DFT results

When Mg3Zn3Se5Te (space group P3m1) (on the lattice of Cd3Zn3Se5Te) is calculated with HSE06 hybrid DFT, the calculated smallest direct gap is 1.659 eV and the median of the optical transition energies is 6.279 eV.
When RbTaP2O8 (space group C2/m) (+1% uniaxial strain along [001]) is calculated with EV93 (remark: doubtful), the directionally averaged hole effective mass (harmonic mean) is 3.844 m0.
We ran PBEsol0 on Zr2Hf2PtSe10 (space group P3m1, trigonal) (remark: doubtful: the step to a band edge, which was taken from another method's bands, may not hold here) and found that its calculated energy band gap is 1.28 eV.
When VCr2AlB4 (space group Pmmm) is calculated with SevenNet-l3i5 (machine-learned potential), the V/N is 8.9 Å3/atom.
We ran PET-OMat-S (machine-learned potential) on CoIn6 (space group P4/mmm, tetragonal) (+2% uniaxial strain along [100]) and found that its strain energy Es is 0.940 meV/atom and its uniaxial tensile stress (negative in compression) is 0.623 GPa.
When MgGe3S2Se2 (space group R-3m, rhombohedral) is calculated with HSE06 hybrid DFT (remark: doubtful: it includes the strain energy of another functional's geometry), the ΔEf is -0.46 eV atom⁻¹.
We ran PBEsol+DMFT on Ti2FeIr2CuGa2 (space group P-4m2, tetragonal) (-0.5% biaxial strain in the (001) plane) and found that its largest paramagnetic-state d-shell local moment at long times is 0.973 μ_B, its largest equal-time local magnetic moment of any d shell is 1.901 μ_B and its m*/m_band is 1.974.
We ran r2SCAN meta-GGA on HfNi5 (space group Cmmm, orthorhombic) and found that its density ρ is 10.98 g/cm³, its average nearest-neighbor distance is 2.490 Å, its length of lattice vector a is 3.646 Å, its lattice parameter b is 10.71 Å, its lattice constant c is 3.654 Å and its average of the 12 shortest interatomic distances from the Ni site is 2.556 Å.
We ran MEAM (force field) on L12 FePt3 (space group Pm-3m, cubic) (+0.8% uniaxial strain along [111]) (remark: not the ground state) and found that its strain energy Es is 0.680 meV/atom and its uniaxial tensile stress (negative in compression) is 1.913 GPa.
When CsHgCl3 (space group Pm-3m, cubic) (on the lattice of CsPbCl3) is calculated with DFT (PBEsol), the B0 is 11 GPa.
When Li2InICl2 (space group I-42m) is calculated with AM05 (remark: doubtful: it includes the strain energy of another functional's geometry), the ΔEf is -1.26 eV atom⁻¹.
We ran PET-OMat-S+D3(BJ) (machine-learned potential) on Ga5N2P2As (space group C2221, orthorhombic) and found that its polycrystalline longitudinal sound velocity is 5.861 km s⁻¹, its polycrystalline shear wave velocity is 3.297 km s⁻¹ and its Debye characteristic temperature from elastic data is 427.2 K.
When Co3Cu3Sn2 (space group Pmmm, orthorhombic) is calculated with WC, the electronic density of states near the Fermi level (within about 0.2 eV) is 1.031 states/eV per atom, the near-EF spin polarization is -45.72 % and the maximum site-projected spin moment is 0.917 μ_B.
When Sn3SeSTe (space group C2/c, monoclinic) is calculated with r2SCAN meta-GGA, the V/N is 28.0 Å3/atom.
We ran r2SCAN meta-GGA on chalcopyrite ZnGeAs2 (space group I-42d, tetragonal) (at 0.5 GPa) and found that its V/N is 22.4 Å3/atom. In the lab, ZnGeAs2 (I-42d) at ambient pressure shows a volume of 22.40 Å³/atom (diffraction).
We ran r2SCAN meta-GGA on Cd3Hg2S3Te2 (space group I-4m2) and found that its ΔEf is -0.47 eV atom⁻¹.
We ran DFT-LDA on InBi2 (space group P6/mmm, hexagonal) (+1.6% uniaxial strain along [1-100], other dimensions held) (remark: doubtful) and found that its mean Fermi speed is 10.16 10⁵ m/s.
We ran DFT-LDA on RbAuS2 (space group Cmcm, orthorhombic) (remark: doubtful: it includes the strain energy of another functional's geometry) and found that its ΔEf is -0.61 eV atom⁻¹.
When Cs2MnF2I4 (space group I4/mmm, tetragonal) is calculated with BEEF-vdW, the electronic density of states near the Fermi level (within about 0.2 eV) is 0.194 states/eV per atom, the near-EF spin polarization is 31.61 % and the maximum site-projected spin moment is 3.178 μ_B.
When CdGa2O4 (space group R3m) is calculated with HSE06 hybrid DFT, the calculated energy band gap is 2.55 eV. In experiments on CdGa2O4 (Fd-3m), the band gap is 3.5 eV (powder, diffuse reflectance).
When AgZnTe2 (space group Amm2, orthorhombic) is calculated with BEEF-vdW, the electronic density of states near the Fermi level (within about 0.4 eV) is 0.551 states/eV per atom.
When V2PtNi3 (space group P4/mmm) is calculated with PET-OMat-S (machine-learned potential) (remark: without LO-TO splitting), the maximum zone-center phonon frequency (no LO-TO splitting) is 277 cm⁻¹.
We ran DFT (PBEsol) on GdY2Ag3In3 (space group Amm2) (+0.5% biaxial strain in the (001) plane) and found that its net magnetization is 0.79 μ_B/atom.
We ran r2SCAN meta-GGA on RuAsSe (space group P21, monoclinic) (+3% biaxial strain in the (001) plane) and found that its calculated energy band gap is 0.94 eV.